Within DFT (PBEsol), EuGe2-type barium disilicide ((11-20) biaxial strain, ε = +0.75%) is found to have a mean atomic volume of 24.7 Å^3/atom. Experimentally, unstrained BaSi2 (P-3m1) has a volume of 25.20 Å³/atom (diffraction).
magnesium germanium arsenide in I-42d was studied in r2SCAN meta-GGA, where its mean atomic volume equals 24.6 Å^3/atom.